1. SrZn2Si2N (space group Fmmm, orthorhombic): r2SCAN cell volume per atom 17.1 Å³ per atom
2. LuScBiTe (space group P1): optPBE-vdW cell volume per atom 28.1 Å³ per atom
3. SrH2PbO2BrCl (space group Cm, monoclinic), [100] axis strained uniaxially by +2%: MS0 cell volume per atom 19.2 Å³ per atom
4. Pt3S2Se4 (space group P-3m1, trigonal): r2SCAN+D3(BJ) cell volume per atom 20.2 Å³ per atom
5. SrFeIrP2 (space group I-4m2): r2SCAN cell volume per atom 17.7 Å³ per atom
6. GaBNP (space group P3m1, trigonal), (0001) plane strained biaxially by -2.4%: PET-OMat-S (machine-learned potential) cell volume per atom 11.5 Å³ per atom
7. Ag2Bi2O2SSe (space group P4mm, tetragonal): SevenNet-0+D3(BJ) (machine-learned potential) cell volume per atom 18.1 Å³ per atom
8. trigonal BaSi2 (space group P-3m1), -0.8% uniaxial strain along [11-20]: PBEsol cell volume per atom 24.3 Å³ per atom; vs experiment: unstrained BaSi2 (P-3m1): volume = 25.20 Å³/atom (diffraction)
9. FrRb3Se2 (space group P-4m2): r2SCAN+rVV10 cell volume per atom 44.8 Å³ per atom
10. Ag5Sn (space group R32, rhombohedral): MACE-MPA-0 (machine-learned potential) cell volume per atom 19.0 Å³ per atom
11. zinc blende AlN, [110] axis strained uniaxially by -2%: HSE06 cell volume per atom 10.3 Å³ per atom; vs experiment: unstrained AlN (P63mc): volume = 10.43 Å³/atom (diffraction)
12. CdInSbS (space group Cm, monoclinic): MACE-MPA-0 (machine-learned potential) cell volume per atom 31.2 Å³ per atom
13. HgSiN2 (space group I-42d, tetragonal): LDA cell volume per atom 11.8 Å³ per atom
14. NiCu3 (space group Pmmm, orthorhombic): r2SCAN cell volume per atom 11.2 Å³ per atom
15. Al7As5Sb2 (space group R3m), at 1.5 GPa: r2SCAN cell volume per atom 24.2 Å³ per atom
16. CaCdO2 (space group Pnma, orthorhombic): r2SCAN+D4 cell volume per atom 13.5 Å³ per atom